Computed values

When monoclinic TaOCl2Br [#12] is calculated with PET-OMAD-S+D3(BJ) (machine-learned potential) (remark: without LO-TO splitting), the top zone-centre optical mode is 517 cm⁻¹.
We ran GGA-PBEsol on rhombohedral CdHgSeTe [#160] (+3% biaxial strain parallel to (0001)) (remark: without LO-TO splitting) and found that its top zone-centre optical mode is 164 cm⁻¹.
When B3 ZnO (uniaxial [110] strain of -0.8%) is calculated with HSE (remark: without LO-TO splitting), the top zone-centre optical mode is 393 cm⁻¹. When ZnO (P63mc) is measured, the highest zone-centre phonon is 552 cm⁻¹ (the silent B1 mode, at 10 K, by inelastic neutron scattering, on a single crystal).
When monoclinic Cd3AsBr2Cl [#6] (using the Cd3SbBr2Cl cell parameters) is calculated with r²SCAN (remark: without LO-TO splitting), the top zone-centre optical mode is 233 cm⁻¹.
We ran rVV10 on Hf2PtSe3STe2 [Cm] (+3% biaxial strain in the (001) plane) (remark: without LO-TO splitting) and found that its top zone-centre optical mode is 329 cm⁻¹.
We ran HSE on ε-FeSi-type NiSi (-3% biaxial strain parallel to (001)) (remark: without LO-TO splitting) and found that its top zone-centre optical mode is 401 cm⁻¹. In experiments on NiSi (Pnma), the highest zone-centre phonon is 398 cm⁻¹ (film, Raman scattering at room temperature).
When Cd2OSe [Pnma] is calculated with GGA-PBEsol (remark: without LO-TO splitting), the top zone-centre optical mode is 477 cm⁻¹.
We ran HSEsol on hexagonal Zr-Au-Al compound ZrAuAl [#194] (uniaxial [11-20] strain of -3%) (remark: without LO-TO splitting) and found that its top zone-centre optical mode is 367 cm⁻¹.
When V4FeW3 [Im-3m] is calculated with r²SCAN (remark: without LO-TO splitting), the top zone-centre optical mode is 326 cm⁻¹.
We ran MACE-MPA-0 (machine-learned potential) on tetragonal LiAgB2S4 [#82] (remark: without LO-TO splitting) and found that its top zone-centre optical mode is 601 cm⁻¹.
We ran GGA-PBEsol on Rb3CdH5 [I4/mcm] (on the lattice of Cs3CdH5) (remark: without LO-TO splitting) and found that its top zone-centre optical mode is 1363 cm⁻¹.
We ran PET-OMAD-S+D3(BJ) (machine-learned potential) on CsMgAgS2 [Cmme] (+3% biaxial strain in the (010) plane, other dimensions held) (remark: without LO-TO splitting) and found that its top zone-centre optical mode is 382 cm⁻¹.
We ran GFN1-xTB (tight binding) on GaAl3As3Sb [P3m1] (remark: without LO-TO splitting) and found that its top zone-centre optical mode is 394 cm⁻¹.
When hexagonal Sc-Au-Sn compound Sc3Au2Sn3 [#189] is calculated with GGA-PBEsol (remark: without LO-TO splitting), the top zone-centre optical mode is 228 cm⁻¹.
We ran PET-OMAD-S (machine-learned potential) on MgScNO [P4/mmm] (remark: without LO-TO splitting) and found that its top zone-centre optical mode is 547 cm⁻¹.
We ran PET-OMat-S (machine-learned potential) on orthorhombic W-Co-Al compound W2Co3Al [#65] (using the Ti2Co3Al cell parameters) (remark: without LO-TO splitting) and found that its top zone-centre optical mode is 419 cm⁻¹.
We ran HSE on orthorhombic InGa3PSb2As [#25] (uniaxial [001] strain of -2%) (remark: without LO-TO splitting) and found that its top zone-centre optical mode is 319 cm⁻¹.
When trigonal MgHg2ZnTe4 (magnesium mercury zinc telluride) [#156] is calculated with r²SCAN (remark: without LO-TO splitting), the top zone-centre optical mode is 262 cm⁻¹.
We ran HSE06+D3(BJ) on InGaTe3 [Cmc21] (+4.5% uniaxial strain along [100]) (remark: without LO-TO splitting) and found that its top zone-centre optical mode is 243 cm⁻¹.
We ran GGA-PBEsol on cubic Rh-Pt compound RhPt3 [#221] (remark: without LO-TO splitting) and found that its top zone-centre optical mode is 211 cm⁻¹.
When tetragonal Nb-Mo-Zn compound Nb2MoZn [#123] (uniaxial [110] strain of -1.5%) is calculated with GGA-PBEsol (remark: without LO-TO splitting), the top zone-centre optical mode is 255 cm⁻¹.
We ran MACE-MPA-0 (machine-learned potential) on Sb2Al3As5 [I-4m2] (at 3 GPa) (remark: without LO-TO splitting) and found that its top zone-centre optical mode is 365 cm⁻¹.
We ran GGA-PBEsol on Ga2PAs [C2/m] (remark: without LO-TO splitting) and found that its top zone-centre optical mode is 446 cm⁻¹.
When hexagonal ordered Ta0.5Nb0.5C [#174] is calculated with GGA-PBEsol (remark: without LO-TO splitting), the top zone-centre optical mode is 785 cm⁻¹.